{"formula": "La₂Rh₄FeAs₃", "sg": "P4̄m2", "xc": "HSE03", "magnetic moment per atom [Bohr magnetons per atom]": 0.32}
{"formula": "Au₂Co₂TeO₆", "sg": "C2/m", "case": "at the lattice parameters of Ag₂Co₂TeO₆", "xc": "r²SCAN", "magnetic moment per atom [Bohr magnetons per atom]": 0.55}
{"formula": "Heusler MnCo2Si", "sg": "Fm-3m", "case": "-2.4% biaxial strain in the (001) plane", "expt.": "unstrained MnCo2Si (Fm-3m): saturation moment per atom 1.225 μB", "xc": "HSE06", "magnetic moment per atom [Bohr magnetons per atom]": 1.25}
{"formula": "Mg5PrY2", "sg": "I4/mmm", "xc": "GGA-PBEsol", "remark": "doubtful", "magnetic moment per atom [Bohr magnetons per atom]": 0.30}
{"formula": "MnGaSn", "sg": "I4/mmm", "case": "alternating spin-up and spin-down (100) planes", "xc": "optB86b-vdW", "magnetic moment per atom [Bohr magnetons per atom]": 0.00}
{"formula": "corundum-type V2O3", "sg": "R-3c", "xc": "WC", "magnetic moment per atom [Bohr magnetons per atom]": 0.50}
{"formula": "MnFe₄PdPt₂", "sg": "Pmmm", "xc": "GGA-PBEsol", "magnetic moment per atom [Bohr magnetons per atom]": 1.94}
{"formula": "U₃O₈", "sg": "Cmmm", "case": "+1.5% (010) biaxial strain", "xc": "HISS", "magnetic moment per atom [Bohr magnetons per atom]": 0.18}
{"formula": "LaGd₅IrSe₂", "sg": "Amm2", "xc": "GGA-PBEsol", "magnetic moment per atom [Bohr magnetons per atom]": 4.07}
{"formula": "CrMnAs₂", "sg": "Pmn2₁", "case": "-0.5% (100) biaxial strain", "xc": "r²SCAN", "magnetic moment per atom [Bohr magnetons per atom]": 1.03}
{"formula": "NbMn2Ga", "sg": "Fm-3m", "xc": "BEEF-vdW", "magnetic moment per atom [Bohr magnetons per atom]": 0.50}
{"formula": "LaNiO2", "sg": "P4/mmm", "xc": "WC", "magnetic moment per atom [Bohr magnetons per atom]": 0.03}
{"formula": "MnO2", "sg": "I4/m", "xc": "HSE06", "remark": "not the ground state", "magnetic moment per atom [Bohr magnetons per atom]": 1.00}
{"formula": "Co4Pd3Ni3", "sg": "P3m1", "case": "-2% uniaxial strain along [11-20]", "xc": "r²SCAN", "magnetic moment per atom [Bohr magnetons per atom]": 1.08}
{"formula": "MnFe₉CoPt", "sg": "I4/mmm", "case": "I4/mmm ordering, 100% unlike pairs", "xc": "GGA-PBEsol", "magnetic moment per atom [Bohr magnetons per atom]": 2.14}
{"formula": "CrRhPtPd", "sg": "P4mm", "xc": "GGA-PBEsol", "magnetic moment per atom [Bohr magnetons per atom]": 0.00}
{"formula": "AlCo3Ag", "sg": "R3m", "xc": "BEEF-vdW", "magnetic moment per atom [Bohr magnetons per atom]": 0.86}
{"formula": "InSnCrCl6", "sg": "P3", "case": "+1.5% shear strain between [1-100] and [11-20]", "xc": "r2SCAN+rVV10", "magnetic moment per atom [Bohr magnetons per atom]": 0.33}
{"formula": "MnMoPtNi", "sg": "Pmmm", "xc": "GGA-PBEsol", "remark": "doubtful", "magnetic moment per atom [Bohr magnetons per atom]": 0.27}
{"formula": "NaNdO2", "sg": "R-3m", "xc": "PBEsol+SOC", "magnetic moment per atom [Bohr magnetons per atom]": 0.74}
{"formula": "K₂BaMnV₂O₈", "sg": "P3̄m1", "case": "+2% (112̄0) biaxial strain", "xc": "r²SCAN", "magnetic moment per atom [Bohr magnetons per atom]": 0.36}
{"formula": "C₆H₁₄Cl₄CoP₂", "sg": "P2₁/c", "xc": "r2SCAN+rVV10", "magnetic moment per atom [Bohr magnetons per atom]": 0.11}
{"formula": "full-Heusler Co₂MnGa", "expt.": "saturation moment per atom 1.018 μB (single crystal, 5 K, SQUID magnetometry)", "xc": "r2SCAN+SOC", "magnetic moment per atom [Bohr magnetons per atom]": 1.09}
{"formula": "Hf₂TiTaO₈", "sg": "C2/m", "xc": "GGA-PBEsol", "magnetic moment per atom [Bohr magnetons per atom]": 0.08}